Simulation summary

- cubic S2Ti, +1% biaxial strain in the (110) plane: DFT (r2SCAN) energy relative to the unstrained cell 1.071 meV/atom, mean in-plane stress, positive in tension 1.142 GPa
- monoclinic O6TeW (P2/m): WC (remark: doubtful: it includes the strain energy of another functional's geometry) energy relative to the Cmmm order 8.749 meV/atom
- monoclinic C4H4Br2HgN2 (C2/c): DFT (LDA) computed smallest direct gap 1.857 eV
- tetragonal CuFeNi6 (P4/mmm): DFT (LDA) volume 10.2 Å³/atom
- BaLuCuCoO5 (P4mm): MVS net magnetic moment 0.44 μB/atom
- triclinic C5H6N2O5 (P-1), +2.4% biaxial strain in the (001) plane: HSE06+D3(BJ) computed band gap 3.64 eV
- hexagonal Al6MnSn2 (P-62m): DFT-PBEsol volume 18.1 Å³/atom
- Pt6GeSi2 (Fmmm): PET-OMAD-S (machine-learned potential) lowest optical phonon at the zone centre (negative if imaginary) 52.88 cm⁻¹
- tetragonal NbTe4 (P4/mcc), +1.5% biaxial strain in the (100) plane, other dimensions held: DFT (r2SCAN) energy relative to the unstrained cell 3.497 meV/atom, mean in-plane stress, positive in tension 1.343 GPa
- AgAlS2 (Pna21): vdW-DF-cx computed band gap 2.08 eV; vs observed: AgAlS2 (chalcopyrite, I-42d): band gap = 3.13 eV
- SbB3N2P2 (P3m1): MS-B86bl (remark: doubtful: it includes the strain energy of another functional's geometry) formation energy 0.03 eV/atom
- hexagonal Pd2Sc3Sn4 (P-6): rMS-RPBEl volume 21.4 Å³/atom
- Sr2AlNbO6 (Fm-3m), +0.75% biaxial strain in the (111) plane: hybrid DFT (HSE06) computed band gap 4.54 eV
- Ag8Al (I4/mmm): DFT (r2SCAN) (remark: doubtful) density of states within about 0.2 eV of the Fermi level 0.297 states/eV per atom
- rhombohedral GeSiSn2 (R-3m): DFT-PBEsol formation energy 0.13 eV/atom
- W2B (I4/mcm): DFT-PBEsol volume 12.1 Å³/atom; vs observed: volume = 12.26 Å³/atom (diffraction)
- tetragonal EuO6SrTi2 (I-42m), at 2 GPa: HSE12s net magnetic moment 0.70 μB/atom
- orthorhombic Cr2I2OTe (Pmmn), at 1 GPa: HSE12 net magnetic moment 1.00 μB/atom
- cubic Co2GeRe (Fm-3m), on the lattice of MnCo2Ge: DFT-PBEsol net magnetic moment 0.28 μB/atom
- MgSc2Ru (P4/mmm): HSE12s density of states within about 0.2 eV of the Fermi level 0.325 states/eV per atom, mean Fermi velocity 4.776 10⁵ m/s, shear modulus (Hill average) 48.57 GPa, Young's modulus (Hill average) 119.6 GPa, elastic constant C11 206.2 GPa, elastic constant C12 26.44 GPa
- triclinic C18H4I4N4S4 (P-1), at 4 GPa: r2SCAN+rVV10 longest distance from N to its first shell of neighbours 1.362 Å, change in volume -15.96 %
- tetragonal Ba2N5Zr2 (P4/mmm): SG4 density of states within about 0.2 eV of the Fermi level 0.668 states/eV per atom
- tetragonal perovskite O3SnTi: AM05 elastic Debye temperature 373.4 K
- Hf2Co3Ni4 (C2/m), -2.4% biaxial strain in the (010) plane: PBEsol+DMFT largest lasting moment of a d shell in the paramagnet 0.484 μB, largest instantaneous moment of a d shell 1.499 μB, mass enhancement of the quasiparticles 1.685
- hexagonal Ir6MoNb (P-6m2): DFT (r2SCAN) volume 14.7 Å³/atom
- B3 BeS, +1% biaxial strain in the (001) plane: PBEsol+D3(BJ) hole mass (harmonic mean over directions) 0.484 m_e, energy relative to the unstrained cell 1.262 meV/atom, mean in-plane stress, positive in tension 1.685 GPa
- tetragonal AuPt4Ti5 (P4/mmm): DFT (r2SCAN) formation energy -0.85 eV/atom
- tetragonal SnTaTi2 (P42/mmc), -1% biaxial strain in the (001) plane: r2SCAN+SOC computed band gap 0.00 eV
- Hf3GaN2 (Immm): vdW-DF-cx volume 14.2 Å³/atom
- cubic perovskite LaMnO3: rev-vdW-DF2 volume 11.6 Å³/atom; vs observed: LaMnO3 (Pnma): volume = 12.24 Å³/atom (298 K, diffraction)
- Ti7FeN2 (Fm-3m): hybrid DFT (HSE06) (remark: not the ground state; doubtful) bulk modulus 172 GPa
- triclinic Mg2O7V2, +3% biaxial strain in the (001) plane, other dimensions held: DFT (r2SCAN) computed smallest direct gap 3.205 eV